Computed values

| crystal | symmetry | system | functional | remark | result | measured |
|---|---|---|---|---|---|---|
| stannite Cu2HgSnSe4 | I-42m | +2.4% biaxial strain in the (001) plane, other dimensions held | vdW-DF2 | - | optical reflectivity at a wavelength of 589 nm 30.84 %; n at 589 nm 2.832; k at 589 nm 1.302; n at 193 nm 1.727; k at 193 nm 1.958 | - |
| Sb2Te3 | I4_1md, tetragonal | - | DFT-LDA | - | optical reflectivity at a wavelength of 589 nm 59.66 %; n at 589 nm 4.485; k at 589 nm 3.792; n at 193 nm 1.036; k at 193 nm 1.697 | Sb2Te3 (trigonal, R-3m): refractive index 9 |
| Cl4I2Rb2Sn | I4/mmm, tetragonal | - | revTPSS | - | optical reflectivity at a wavelength of 589 nm 12.19 %; n at 589 nm 2.069; k at 589 nm 0.078; n at 193 nm 1.997; k at 193 nm 0.787 | - |
| SeZn | I4/mmm, tetragonal | - | r2SCAN+rVV10 | - | optical reflectivity at a wavelength of 589 nm 30.72 %; n at 589 nm 3.477; k at 589 nm 0.172; n at 193 nm 1.958; k at 193 nm 2.003 | SeZn (cubic, F-43m): refractive index 2.6 (single crystal, at 633 nm) |
| LaMg5 | P4/mmm, tetragonal | - | GGA-PBEsol | - | optical reflectivity at a wavelength of 589 nm 78.91 %; n at 589 nm 1.715; k at 589 nm 5.016; n at 193 nm 0.286; k at 193 nm 1.388 | - |
| CuPt5 | P4/mmm, tetragonal | - | r2SCAN meta-GGA | - | optical reflectivity at a wavelength of 589 nm 76.80 %; n at 589 nm 2.013; k at 589 nm 5.062; n at 193 nm 1.381; k at 193 nm 1.339 | - |
| Ni8PdAu3 | P-6m2 | - | GGA-PBEsol | - | optical reflectivity at a wavelength of 589 nm 66.78 %; n at 589 nm 2.249; k at 589 nm 4.065; n at 193 nm 1.335; k at 193 nm 1.636 | - |
| NbPdTa | P4/nmm, tetragonal | - | r2SCAN meta-GGA | - | optical reflectivity at a wavelength of 589 nm 57.07 %; n at 589 nm 3.839; k at 589 nm 3.515; n at 193 nm 1.229; k at 193 nm 2.770 | - |
| C3Pb7Si2 | P3m1, trigonal | - | r2SCAN meta-GGA | - | optical reflectivity at a wavelength of 589 nm 60.45 %; n at 589 nm 2.247; k at 589 nm 3.490; n at 193 nm 1.298; k at 193 nm 1.852 | - |
| AlCuS2 | R3m, rhombohedral | - | GGA-PBEsol | - | optical reflectivity at a wavelength of 589 nm 27.47 %; n at 589 nm 3.132; k at 589 nm 0.448; n at 193 nm 2.312; k at 193 nm 2.140 | AlCuS2 (chalcopyrite, I-42d): refractive index 2.4 |
| Al2GaNi3Zr3 | Amm2, orthorhombic | on the lattice of Zr3Pt3Al2Ga | GGA-PBEsol | - | optical reflectivity at a wavelength of 589 nm 58.40 %; n at 589 nm 3.375; k at 589 nm 3.649; n at 193 nm 1.458; k at 193 nm 2.321 | - |
| GaNiV6 | Pm-3, cubic | - | r2SCAN meta-GGA | - | optical reflectivity at a wavelength of 589 nm 66.76 %; n at 589 nm 3.131; k at 589 nm 4.540; n at 193 nm 1.051; k at 193 nm 2.349 | - |
| h-Al2Ti | - | +4.5% shear strain between [001] and [010] | v2-sregTM | - | optical reflectivity at a wavelength of 589 nm 56.15 %; n at 589 nm 3.142; k at 589 nm 3.392; n at 193 nm 1.202; k at 193 nm 3.143 | - |
| Al2CuMo | P4/mmm, tetragonal | -2.4% biaxial strain in the (100) plane | GGA-PBEsol | - | optical reflectivity at a wavelength of 589 nm 47.72 %; n at 589 nm 3.257; k at 589 nm 2.608; n at 193 nm 2.162; k at 193 nm 2.617 | - |
| Ti4RhCu | Cmmm | - | GGA-PBEsol | - | optical reflectivity at a wavelength of 589 nm 64.72 %; n at 589 nm 3.251; k at 589 nm 4.334; n at 193 nm 1.011; k at 193 nm 2.411 | - |
| Nb2Pd3RuSi4 | P-4m2, tetragonal | at 15 GPa | TPSS | - | optical reflectivity at a wavelength of 589 nm 55.53 %; n at 589 nm 3.892; k at 589 nm 3.328; n at 193 nm 1.920; k at 193 nm 2.145 | - |
| Ga5In3P7Sb | Pm, monoclinic | - | GGA-PBEsol | - | optical reflectivity at a wavelength of 589 nm 38.57 %; n at 589 nm 4.162; k at 589 nm 0.675; n at 193 nm 1.119; k at 193 nm 2.566 | - |
| CoGa2HgSr | P4/mmm, tetragonal | - | DFT-LDA | - | optical reflectivity at a wavelength of 589 nm 54.35 %; n at 589 nm 4.229; k at 589 nm 3.117; n at 193 nm 0.974; k at 193 nm 1.883 | - |
| GaIn2STe2 | P4mm, tetragonal | - | LAK | - | optical reflectivity at a wavelength of 589 nm 31.62 %; n at 589 nm 2.733; k at 589 nm 1.433; n at 193 nm 1.198; k at 193 nm 2.144 | - |
| N8Si5Sn | Pm, monoclinic | +4.5% shear strain between [010] and [001] | DD-RSH-CAM | - | optical reflectivity at a wavelength of 589 nm 10.33 %; n at 589 nm 1.947; k at 589 nm 0.000; n at 193 nm 2.345; k at 193 nm 0.147 | - |
| Al3BInSb5 | R3m, rhombohedral | - | mTASK | - | optical reflectivity at a wavelength of 589 nm 29.45 %; n at 589 nm 3.355; k at 589 nm 0.240; n at 193 nm 1.364; k at 193 nm 2.702 | - |
| F6IrK | R-3m, rhombohedral | - | GGA-PBEsol | doubtful: two programs disagree under PBEsol | optical reflectivity at a wavelength of 589 nm 10.44 %; n at 589 nm 1.955; n at 193 nm 2.308; k at 193 nm 0.375 | - |
| Cu4S4Zr | I-42m, tetragonal | - | HSE06+BSE | - | optical reflectivity at a wavelength of 589 nm 27.06 %; n at 589 nm 3.168 | - |
| Cu3Pt | Pmm2, orthorhombic | -3% uniaxial strain along [010] | r2SCAN meta-GGA | - | optical reflectivity at a wavelength of 589 nm 64.19 %; n at 589 nm 2.401; k at 589 nm 3.905; n at 193 nm 1.350; k at 193 nm 1.694 | - |
| InSb | Cmcm, orthorhombic | at 1 GPa | r2SCAN meta-GGA | - | optical reflectivity at a wavelength of 589 nm 69.34 %; n at 589 nm 3.640; k at 589 nm 5.096; n at 193 nm 0.776; k at 193 nm 2.135 | InSb (F-43m) at ambient pressure: refractive index 4 |
| InPd | Pm-3m, cubic | - | SCAN | - | optical reflectivity at a wavelength of 589 nm 43.10 %; n at 589 nm 1.608; k at 589 nm 2.122; n at 193 nm 1.823; k at 193 nm 2.175 | - |
| CuNaSe | Cmme, orthorhombic | +1% biaxial strain in the (001) plane | HSE06+BSE | - | optical reflectivity at a wavelength of 589 nm 19.55 %; n at 589 nm 2.585 | - |
| Hf2IrRhCo2Ga2 | P-4m2 | - | r2SCAN meta-GGA | - | optical reflectivity at a wavelength of 589 nm 44.84 %; k at 589 nm 1.626; n at 193 nm 1.753 | - |
| AuIn2Mg2PdZr2 | P-4m2, tetragonal | - | r2SCAN meta-GGA | - | optical reflectivity at a wavelength of 589 nm 44.74 %; n at 589 nm 2.804; k at 589 nm 2.414; n at 193 nm 1.400; k at 193 nm 2.589 | - |
| C5CrSn4 | P3m1, trigonal | - | GGA-PBEsol | - | optical reflectivity at a wavelength of 589 nm 34.34 %; n at 589 nm 3.743; k at 589 nm 0.553; n at 193 nm 2.014; k at 193 nm 2.384 | - |
| Ag2HgS2Se2Sn | Amm2, orthorhombic | - | B3PW91 | - | optical reflectivity at a wavelength of 589 nm 24.52 %; n at 589 nm 2.890; n at 193 nm 2.179; k at 193 nm 1.349 | - |
| Cl3Mo | Pm-3m, cubic | at 1.5 GPa | SCAN | - | optical reflectivity at a wavelength of 589 nm 33.67 %; n at 589 nm 0.324; k at 589 nm 0.450; n at 193 nm 2.229 | - |